Within r²SCAN+D3(BJ), Mg2AgInSe4 in I-42m, tetragonal (-0.75% biaxial strain in the (100) plane) is found to have a calculated Eg (direct) of 1.677 eV. AlNbO4 (aluminum niobate) in I-4m2, tetragonal (+2% biaxial strain in the (001) plane) was studied in AM05, where its calculated Eg (direct) equals 1.996 eV. Within HISS, RbBrF2 in P63/mmc (+2% biaxial strain in the (0001) plane, other dimensions held) is found to have a calculated Eg (direct) of 5.550 eV, an energy relative to the unstrained structure of 1.975 meV atom⁻¹ and a mean biaxial stress (tension positive) of 0.544 GPa. Mg2Cd3S4Se in Imm2 (+1.5% biaxial strain in the (001) plane, other dimensions held) was studied in r²SCAN-L, where its calculated Eg (direct) equals 1.826 eV. AcScTeO6 in P312, trigonal (+2% uniaxial strain along [0001], other dimensions held) was studied in HSE06, where its calculated Eg (direct) equals 4.839 eV, its energy relative to the unstrained structure equals 2.910 meV atom⁻¹ and its applied uniaxial stress (σ > 0 for tension) equals 3.161 GPa. Ba2AlTaO6 in Fm-3m (at 8 GPa) was studied in DSH, where its calculated Eg (direct) equals 6.451 eV. rocksalt strontium sulfide in Fm-3m, cubic was studied in DD-r²SCANH, where its calculated Eg (direct) equals 4.691 eV. In the lab, it shows a smallest direct gap of 4.83 eV (NaCl type, single crystal, 2 K, direct gap at X point). Within evGW0@r²SCAN, Zn3STe2 in Imm2, orthorhombic is found to have a calculated Eg (direct) of 2.441 eV. Mg3ZnSeTe3 in R3m, rhombohedral was studied in r²SCAN+D3(BJ)-ATM, where its calculated Eg (direct) equals 2.103 eV. Tl4AgBr3I2 in C2/m, monoclinic (on the lattice of Tl4InBr3I2) was studied in PBEsol, where its calculated Eg (direct) equals 2.214 eV. ordered AlP0.8Sb0.2 in I-4, tetragonal (-1.5% biaxial strain in the (001) plane) was studied in HSE06, where its calculated Eg (direct) equals 2.207 eV. Within GW (G0W0@r²SCAN), Ca2MgS3 in P-3m1, trigonal is found to have a calculated Eg (direct) of 5.409 eV. Within r²SCANh, Mg2CdZnO4 in R-3m (at 10 GPa) is found to have a calculated Eg (direct) of 3.530 eV. Within PBEsol+U, Cu3N in Pm-3m (+1.5% biaxial strain in the (001) plane) is found to have a calculated Eg (direct) of 1.074 eV. Experimentally, Cu3N (Pm-3m) has a smallest direct gap of 2.22 eV (film, deposited at N2 flow ratio 0.7, 5.0 Pa, Tauc plot). Within optB88-vdW, SnBrI3 in P2_1, monoclinic is found to have a calculated Eg (direct) of 1.399 eV. Within r²SCAN+rVV10, Cu2MgSiS3Te in Cm is found to have a calculated Eg (direct) of 1.550 eV. YAlO3 (yttrium orthoaluminate) in P3m1, trigonal (-3% biaxial strain in the (0001) plane, other dimensions held) was studied in DD-r²SCANH, where its calculated Eg (direct) equals 6.512 eV. Within GW (G0W0@HSE06), H4GeNCl3 in R3, rhombohedral (at 0.5 GPa) is found to have a calculated Eg (direct) of 4.538 eV. Within optB86b-vdW, GaAl3As2PSb in Pm (+1% biaxial strain in the (001) plane) is found to have a calculated Eg (direct) of 0.179 eV. delafossite AgAlO2 in R-3m (+1.5% biaxial strain in the (10-10) plane) was studied in HSE06, where its calculated Eg (direct) equals 4.176 eV. M'-lutetium tantalate in P2/c, monoclinic (+1.2% biaxial strain in the (100) plane) was studied in PBEsol, where its calculated Eg (direct) equals 4.395 eV. Within RS-DDH, Ga3AlP2As2 in R3m, rhombohedral is found to have a calculated Eg (direct) of 1.865 eV. rock-salt CsF in Fm-3m (+0.8% uniaxial strain along [001]) was studied in LDA, where its calculated Eg (direct) equals 5.432 eV. Within DD-r²SCANH, Au2Tl2I3Br5 in P1, triclinic (+1.5% biaxial strain in the (001) plane) is found to have a calculated Eg (direct) of 1.631 eV. Within MS-B86bl, SrCuSeF in P4/nmm (on the lattice of SrCuSF) is found to have a calculated Eg (direct) of 1.839 eV. In the lab, SrCuSeF (P4/nmm) shows a band gap of 2.8 eV (film, UV-vis-NIR optical transmission). ZnAsS3 in C2/m, monoclinic (+1.5% biaxial strain in the (001) plane, other dimensions held) was studied in HSE06+D3, where its calculated Eg (direct) equals 2.875 eV, its energy relative to the unstrained structure equals 3.626 meV atom⁻¹ and its mean biaxial stress (tension positive) equals 2.036 GPa. Cd3SSeTe in Cm was studied in LDA, where its calculated Eg (direct) equals 0.206 eV. Al2O3 (aluminum oxide) in R3m, rhombohedral was studied in N12-SX, where its calculated Eg (direct) equals 6.590 eV. When Al2O3 (hR10, R-3c) is measured, the band gap is 8.7 eV (ceramic, >99% purity). InGa3AlAs2Sb3 in Cm, monoclinic (at 3 GPa) was studied in HSE06, where its calculated Eg (direct) equals 1.135 eV. Ag2SeI4 in I4/m, tetragonal (on the lattice of Ag2TeI4) was studied in HSE06, where its calculated Eg (direct) equals 2.300 eV. K5H4Cl in Immm, orthorhombic was studied in BLYP, where its calculated Eg (direct) equals 3.822 eV. NOF (nitrosyl fluoride) in P2_12_12_1, orthorhombic was studied in LDA, where its calculated Eg (direct) equals 2.965 eV.